Simulation summary

Mg2ScNbO6 (R3); r²SCAN; net magnetic moment 0.00 μB/atom
ZnSb (R-3m); r2SCAN+D4; volume 27.6 Å³/atom; vs measured: ZnSb (Pbca): volume 24.41 Å³/atom (diffraction)
MoIrAl3 (P-3m1); r²SCAN; volume 15.3 Å³/atom
Ca₃FeO₅ (P6₃/mmc); r²SCAN; net moment per magnetic atom with spins free to turn 0.00 μB
Sc₂Ir₄PtAlB₂ (P4/mbm); r²SCAN; net magnetic moment 0.00 μB/atom
Sc₃N (C2/m); r²SCAN (remark: the magnetic order is undecided); largest atomic moment 0.48 μB; magnetisation 0.12 T; size of the spin polarisation at Fermi level 11 %; lead of parallel spins over the best other order 0.0 meV per magnetic atom
Lu2Cr7N9 (R-3); HSE; net magnetic moment 0.00 μB/atom
Tl₂BaGeTe₄ (P4̄2₁c); HSE; calculated least direct gap 1.15 eV
HoNiPb₅ (Pmma); r²SCAN; formation energy -0.06 eV/atom
BaCuNbS₄ (I4̄), (100) surface; r²SCAN; ionization energy 5.77 eV
Mn₂FeNi₉ (P3̄m1), transition: Curie; r2SCAN linear response, Monte Carlo; Curie temperature by linear response 1703 K
La₃CuO₅ (P6₃/mmc); r²SCAN; net magnetic moment 0.00 μB/atom
Ba₇Ir₆O₁₉ (C2/m); r²SCAN; bulk modulus 113 GPa
Ac₂W₂O₇ (I4₁/a); r2SCAN+U; largest atomic moment 1.02 μB; magnetisation 0.29 T; lead of parallel spins over the best other order 15 meV per magnetic atom
Ba₂LaBiNi₂Ru₂O₁₂ (R3̄); r²SCAN; net magnetic moment 0.30 μB/atom
Ca5VP4 (P21/m); r²SCAN; net magnetic moment 0.00 μB/atom